Simulation summary

With DFT-PBEsol, we obtain for In2Al2SbAs3 in P-4m2 (remark: without LO-TO splitting) a highest Γ-point phonon frequency of 345 cm-1. Calculations on Pb3Hg3SeTe5 in Pmm2 with DFT-r2SCAN yield a harmonic average of the effective mass of holes over crystal directions of 0.476 m0. Calculations on TaNb2CN2 in Amm2 with optB88-vdW yield a density of states N(E) averaged over approximately EF ± 0.2 eV of 0.440 states/eV per atom. Calculations on Cu2InBSe4 in I-4 with DFT-PBEsol yield a theoretical direct gap Eg,dir of 0.578 eV. Calculations on Ti3Ir2In3 in P-62m with mBEEF (remark: doubtful: it includes the strain energy of another functional's geometry) yield a ΔEf of -0.61 eV atom⁻¹. As measured, unstrained Ba2SnO4 (I4/mmm) has a volume of 16.17 Å³/atom (diffraction). Calculations on Ruddlesden-Popper Ba2SnO4 in I4/mmm (-0.5% uniaxial strain along [001]) with rigid-ion Morse (force field) yield a volume per atom of 16.3 Å³ per atom. With DFT-PBEsol, we obtain for BaCu2HfTe4 in I222 a lowest ω_opt(Γ) (< 0 if imaginary) of -57.12 cm-1. With DFT (LDA), we obtain for Ba2SrSb2 in P-3m1 (remark: doubtful: the gap is so narrow that the bands may be inverted) a harmonic average of the effective mass of holes over crystal directions of 0.225 m0. Calculations on ZrRu4Zn2Ge in P4/mmm with AM05 yield a ΔEf of -0.25 eV atom⁻¹. Calculations on AlGaV2O8 in C2/m with DFT-PBEsol yield a volume per atom of 11.1 Å³ per atom. Calculations on Cd2Mg3S3Se2 in Imm2 with HSEsol yield a theoretical direct gap Eg,dir of 2.775 eV and a harmonic average of the effective mass of holes over crystal directions of 0.523 m0. With DFT-HSE06, we obtain for NbZr2TiN4 in Pmm2 (remark: doubtful: it includes the strain energy of another functional's geometry) a ΔEf of -1.61 eV atom⁻¹. Calculations on Mg2Sc2MoWO8 in C2/m (5 GPa) with DFT-HSE06 (remark: not the ground state) yield a theoretical VBM–CBM gap of 1.67 eV. Calculations on Hg4STe3 in Cm with DFT-PBEsol yield an incompressibility of 45 GPa. Calculations on Pt3SSe2Te3 in P3m1 (+1% uniaxial strain along [1-100]) with r2SCAN+rVV10 yield a density of states N(E) averaged over approximately EF ± 0.2 eV of 0.291 states/eV per atom. With DFT-r2SCAN, we obtain for CeFeCoP2 in I-4m2 a volume per atom of 14.9 Å³ per atom. Calculations on Pt3Cd in Pm-3m (ε_biax = +0.8% in the (001) plane) with r2SCAN+SOC yield a volume per atom of 16.1 Å³ per atom. With PET-OMAD-S (machine-learned potential), we obtain for Rh7Pt in Fm-3m a vL (polycrystal) of 6.053 km s⁻¹, a transverse wave speed cT in a polycrystalline solid of 3.497 km s⁻¹ and a Debye temperature from elastic constants of 483.5 K. Calculations on TiPt2Ge3 in Pm with DFT-HSE06 yield a theoretical VBM–CBM gap of 0.00 eV. With PET-OMAD-S (machine-learned potential), we obtain for Hf2GaC in R3m a ΔEf of -0.79 eV atom⁻¹. Calculations on Ta3C2 in R-3m with DFT-PBEsol yield a c-axis resistivity scaling figure of merit (ρ0λ) of 9.155 10⁻¹⁶ Ω m². Calculations on RbNaMg2P2 in P4mm with PET-OMat-S (machine-learned potential) (remark: without LO-TO splitting) yield a highest Γ-point phonon frequency of 342 cm-1. With DFT-PBEsol, we obtain for Mg2Cd2HgSeTe4 in Cm (ε_biax = -3% in the (010) plane) a theoretical VBM–CBM gap of 0.67 eV. With RS-DDH, we obtain for AlPS4 in I-4 a theoretical direct gap Eg,dir of 4.081 eV. Calculations on TlGaAlP3 in P3m1 with DFT-PBEsol yield a harmonic average of the effective mass of holes over crystal directions of 0.146 m0, a Voigt–Reuss–Hill shear modulus of 39.49 GPa, a Hill Young's modulus EH of 100.5 GPa, an elastic stiffness coefficient c11 of 131.9 GPa and an elastic stiffness coefficient c12 of 45.96 GPa. Calculations on cristobalite-type AlPO4 in I-4 (+0.75% axial strain in the [100] direction) with DFT-r2SCAN (remark: without LO-TO splitting) yield a highest Γ-point phonon frequency of 1127 cm-1. In the lab, Cu3AsS4 (Pmn21) shows a volume of 18.46 Å³/atom (diffraction). With DFT-r2SCAN, we obtain for Cu3AsS4 in P-43m a volume per atom of 18.2 Å³ per atom. With DFT-r2SCAN, we obtain for V6GaSb in Pm-3 (lattice fixed to that of V6SnSb) an average nearest-neighbor distance of 2.484 Å and an average distance from the Ga site to its 12 nearest neighbors of 2.736 Å. In the lab, BaWO4 (I41/a) shows a highest zone-centre phonon of 926 cm⁻¹ (scheelite, single crystal, 300 K, Raman scattering). Calculations on tetragonal BaWO4 (initial structure: C2/c) with DFT-PBEsol (remark: without LO-TO splitting) yield a highest Γ-point phonon frequency of 917 cm-1. As measured, SiC (R3m) at ambient pressure has a volume of 10.35 Å³/atom (diffraction). With GFN1-xTB (tight binding), we obtain for SiC in Cmmm (at 3 GPa) a volume per atom of 14.9 Å³ per atom. Calculations on Sr2ZnO3 in Immm with DFT-PBEsol yield a theoretical VBM–CBM gap of 2.29 eV. In experiments on unstrained Si (4-layer polytype, P63/mmc), the highest zone-centre phonon is 516 cm⁻¹ (powder, Raman at room temperature). With PET-MAD-S 1.6 (machine-learned potential), we obtain for hexagonal diamond Si in P6_3/mmc (uniaxially strained by +1% along [0001], zero transverse strain) (remark: without LO-TO splitting) a highest Γ-point phonon frequency of 503 cm-1.